First-principles data

| Crystal | Space group | Case | Functional | Remark | Calculated VBM–CBM gap [eV] | measured |
|---|---|---|---|---|---|---|
| WMoN2 | P-3m1 | -0.5% biaxial strain in the (0001) plane | DFT-r2SCAN | - | 0.00 | - |
| gallium tantalate | C2 | - | HSE06@PBE | - | 5.39 | GaTaO4 (P2/c): band gap = 4.61 eV (powder, diffuse reflectance) |
| ordered Mg0.25Zn0.75Se | P3m1 | on the lattice of MgZn3S4 | DFT-PBEsol | - | 2.00 | - |
| Zn2NCl | P3m1 | +2% biaxial strain in the (0001) plane, other dimensions held | PBEsol0 | - | 1.65 | unstrained Zn2NCl (Pna21): band gap = 3.21 eV |
| Cu2FeSSe2 | P3m1 | - | DFT-HSE06 | - | 0.00 | - |
| ordered Cd0.25Hg0.75Se | P-43m | -0.5% biaxial strain in the (001) plane | PBEsol0 | - | 0.00 | - |
| Ge2Sb2S5 | Cm | - | DFT-PBEsol | doubtful: the gap is so narrow that the bands may be crossed or inverted | 0.07 | - |
| AuCd-type MoIr | - | - | r²SCAN+rVV10 | - | 0.00 | band gap = 0 eV (a metal, no gap) |
| ordered Ga0.25Al0.75N | P3m1 | - | GW (G₀W₀@PBE) | - | 4.84 | Ga0.25Al0.75N (alloy, P63mc): band gap = 5.2 eV (film, doped, 295 K, photoluminescence) |
| InGa5P2As4 | Pm | - | DFT-PBE | - | 0.22 | - |
| ordered SrZr0.5Ti0.5O3 | Pmm2 | - | PBE0+D3(BJ) | - | 4.93 | - |
| ordered WS1.5Se0.5 | - | isolated sheet, +2% biaxial strain in its plane | GFN1-xTB (tight binding) | - | 1.72 | - |
| ordered In0.5Ga0.5AlO3 | R3 | -1.5% uniaxial strain along [11-20] | DFT-PBEsol | - | 3.07 | - |
| ordered CuIn0.75Al0.25O2 | P2/m | at 2 GPa | DFT-PBEsol | - | 0.59 | - |
| ordered In0.25Ga0.25Sc0.5N | P-42m | - | DFT-HSE06 | - | 2.62 | - |
| SnSi7Ge8 | Cm | -1.2% biaxial strain in the (100) plane | HSE06@PBE | - | 0.83 | - |